{"compound": "Ti2PtAl3", "space_group": "P6_3/mmc, #194", "system": "biaxially strained by +2% in the (0001) plane", "method": "MACE-MPA-0 (machine-learned potential)", "volume per atom [Å³/atom]": 16.3}
{"compound": "C18H10Cl2", "space_group": "P-1, #2", "system": "pressurized to 2 GPa", "method": "r²SCAN+D3(BJ)", "computed electronic band gap [eV]": 1.10}
{"compound": "C26H17F2NO4", "space_group": "P-1, #2", "system": "pressurized to 2 GPa", "method": "r²SCAN+D3(BJ)", "lowest optical phonon frequency at Γ (imaginary shown as negative) [1/cm]": 38.32}
{"compound": "RuIr4Ni", "space_group": "Amm2, #38", "method": "r2SCAN", "density of electronic states g(E) within roughly 0.2 eV on either side of the Fermi level [states/eV per atom]": 1.252}
{"compound": "RhAl2Cu2", "space_group": "P4/m, #83", "system": "biaxially strained by -1% in the (001) plane", "method": "LDA (VWN)", "density of electronic states g(E) within roughly 0.2 eV on either side of the Fermi level [states/eV per atom]": 0.416}
{"compound": "AgAuCaO2", "space_group": "C2/c, #15", "method": "r2SCAN", "volume per atom [Å³/atom]": 17.1}
{"compound": "Mn3Ge", "space_group": "P6_3/mmc, #194", "system": "pressurized to 12 GPa", "method": "PBEsol", "magnetic moment per atom [μB per atom]": 1.01, "experiment": "Mn3Ge (D0_22, I4/mmm) at ambient pressure: saturation moment per atom 0.23 μB (298 K, composition Mn3.4Ge)"}
{"compound": "K2NiF4-type C2S", "system": "pressurized to 16 GPa", "method": "PET-OMat-S+D3(BJ) (machine-learned potential)", "volume per atom [Å³/atom]": 9.8, "experiment": "Ca2SiO4 (P21/c) at ambient pressure: volume 12.38 Å³/atom (diffraction)"}